Simulation summary

monoclinic Hf3ZrS8 (#10) was studied in PBEsol (remark: doubtful: the cell's symmetry or starting geometry may have kept it from a lower structure), where its min. optical phonon freq. at Γ (imag. as negative) equals 11.66 cm^-1.
monoclinic ZrTiTe4Br4 (#5) was studied in r²SCANh, where its theoretical VBM–CBM gap equals 0.89 eV.
hexagonal NaBeBi (#194) was studied in PBEsol, where its V/N equals 24.2 A^3/atom.
Within MS2, tetragonal BaAuIn3 (#107) is found to have a near-Fermi-level density of states (DOS, window half-width ≈ 0.2 eV) of 0.398 states/eV per atom.
Within PET-OMAD-S (machine-learned potential), monoclinic BeCd3SeTe3 (#8) is found to have a min. optical phonon freq. at Γ (imag. as negative) of 26.02 cm^-1.
In experiments on BN (hexagonal (layered), P63/mmc), the smallest direct gap is 6.42 eV (film, 300 K, photocurrent excitation spectroscopy). h-boron nitride (#194) (+4.5% shear strain between [11-20] and [1-100]) was studied in HSE06, where its theoretical minimum direct band gap equals 5.894 eV.
Within SCAN, tetragonal NaGaSe2 (#122) is found to have a formation enthalpy of -0.96 eV/atom.
Within PET-OMAD-S (machine-learned potential), rhombohedral TiMoCN (#166) is found to have a stiffness matrix element C44 of 158.7 GPa, a ν_H of 0.321, a longitudinal wave speed c_L in a polycrystal of 7.510 km s⁻¹, a polycrystalline shear wave velocity of 3.854 km s⁻¹ and a Debye temperature derived from elastic moduli of 600.0 K.
Within vdW-DF, cubic TaAgCu2 (#225) is found to have a formation enthalpy of 0.27 eV/atom.
As measured, unstrained YOF (tetragonal, P4/nmm) has a refractive index of 1.682 (at 589 nm, least principal value). Within LDA, tetragonal YOF (P4/nmm) (+4.5% shear strain between [110] and [001]) is found to have a one-third of the trace of the high-frequency dielectric tensor of 3.446 and a n_avg (long-wavelength limit, mean over directions) of 1.856.
SrPd2Al (Pmmn) was studied in LDA, where its near-Fermi-level density of states (DOS, window half-width ≈ 0.2 eV) equals 0.371 states/eV per atom.
Within WC, tetragonal Cs2PtF4Cl2 (#139) is found to have a V/N of 21.1 A^3/atom.